Calculations on rhombohedral RbRhTe2 (R3m, no. 160) with vdW-DF2 yield a V/N of 33.3 A^3/atom.

With PBEsol, we obtain for tetragonal BeMg2ZnTe4 (P-42m, no. 111) a V/N of 28.9 A^3/atom.

Calculations on orthorhombic Sc3HfZr2Ru6 (Immm, no. 71) with PET-OMat-S (machine-learned potential) yield a V/N of 16.9 A^3/atom.

Calculations on cubic LiMgPtSn (F-43m, no. 216) with LDA yield a V/N of 16.0 A^3/atom. Measurements on it find a volume of 16.36 Å³/atom (diffraction).

With PET-OMat-S (machine-learned potential), we obtain for monoclinic K2YBiSe2S2 (P2/m, no. 10) a V/N of 28.8 A^3/atom.

Calculations on rhombohedral Au2Pd2SnSb (R3m, no. 160) with HSE06 yield a V/N of 20.9 A^3/atom.

With r²SCAN-L, we obtain for cubic OsPdBi (F-43m, no. 216) a V/N of 20.7 A^3/atom.

Calculations on HfZrCoNi (Amm2) (+1% biaxial strain in the (001) plane) with HSE06 yield a V/N of 16.1 A^3/atom.